Computed values

r²SCAN+SOC run on CaAgCuSi2 [I-4m2], at 1.5 GPa finished: calculated band gap = 0.00 eV
HSE06 run on ordered W₀.₇₅Mo₀.₂₅C [No. 38] finished: density of states within about 0.2 eV of the Fermi level = 0.114 states/eV per atom
HSE06 run on HP3-SiS₂, +2.25% uniaxial strain along [110] finished: calculated smallest direct gap = 4.417 eV
HSE06 run on MnCoTe [F-43m] finished: net moment = 1.33 μB/atom
HSE06 run on Zr3VN4 [Pmm2] finished: calculated band gap = 0.00 eV
LDA run on Ti₄RuPd [No. 123], -1% biaxial strain in the (001) plane finished: calculated band gap = 0.00 eV
PBEsol run on ScZn₂GaAl [No. 44] finished: calculated band gap = 0.00 eV
r²SCAN run on BaIn₂P₂ [No. 166] finished: lowest optical phonon at the zone centre (negative if imaginary) = 59.25 cm⁻¹, mean lattice thermal conductivity at 300 K = 7.655 W/(m K), lattice thermal conductivity across the c axis at 300 K = 8.310 W/(m K), lattice thermal conductivity along the c axis at 300 K = 6.346 W/(m K), mean lattice thermal conductivity at 300 K with a single isotope of each element = 7.704 W/(m K)
PBEsol run on Cd₃Zn₄Se₇ [No. 160], +2% biaxial strain in the (0001) plane (remark: without LO-TO splitting) finished: top optical phonon = 232 cm-1
r²SCAN+SOC run on Pb₃SnS₄ [No. 12], -0.75% biaxial strain in the (001) plane finished: volume = 25.7 Å³/atom
r²SCAN+rVV10 run on HfSnO [No. 156] (remark: without LO-TO splitting) finished: top optical phonon = 416 cm-1
PET-MAD-S 1.6 (machine-learned potential) run on NaLi₃Be₂TeS₃ [No. 8] (remark: doubtful: the cell and its end members may not have kept one structure) finished: energy of mixing from NaLi3Be2S4 and NaLi3Be2Te4 in the Cm structure = 15.75 meV/atom
PBEsol run on ZnTe [F-43m], +1.5% uniaxial strain along [111] finished: volume = 28.1 Å³/atom; vs expt.: unstrained ZnTe (F-43m): volume 28.22 Å³/atom (diffraction)
r²SCAN run on CeNiO₃ [No. 167] finished: largest spin moment on one atom = 1.537 μB
N12 run on Li₃H₃As₂ [No. 6] finished: volume = 15.6 Å³/atom
PET-OMat-S (machine-learned potential) run on Ni₅GeSn [No. 123] finished: shear modulus (Hill average) = 57.78 GPa, Young's modulus (Hill average) = 153.6 GPa, elastic constant C11 = 193.9 GPa, elastic constant C12 = 113.5 GPa, elastic constant C13 = 133.2 GPa, elastic constant C33 = 207.3 GPa
HSE06+D3(BJ) run on Al₄Ga₂N₃P₃ [No. 8] finished: energy of formation = -0.59 eV/atom
HSE06 run on RbKPdC2 [P3m1] finished: calculated smallest direct gap = 2.394 eV
LDA run on Bi₄Sb₂Se₃ [No. 164] finished: hole mass (harmonic mean over directions) = 0.153 m_e, shear modulus (Hill average) = 33.28 GPa, Young's modulus (Hill average) = 82.40 GPa, elastic constant C11 = 104.8 GPa, elastic constant C12 = 27.78 GPa
HSE06 run on Cu₃Co [No. 166] finished: net moment = 0.49 μB/atom
r²SCAN run on SnGe [P63mc], +0.5% uniaxial strain along [0001] finished: density of states within about 0.2 eV of the Fermi level = 0.017 states/eV per atom, energy relative to the unstrained cell = 0.194 meV/atom, uniaxial stress, positive in tension = 0.590 GPa
PET-OMAD-S (machine-learned potential) run on Nb2Co [I4/mcm], -1.5% biaxial strain in the (110) plane finished: lowest optical phonon at the zone centre (negative if imaginary) = 116.7 cm⁻¹
PBEsol run on SrLaPd₂P₂ [No. 164] finished: volume = 20.9 Å³/atom
LDA run on CdAlSbTe [No. 160], on the lattice of ZnAlSbTe finished: calculated band gap = 1.52 eV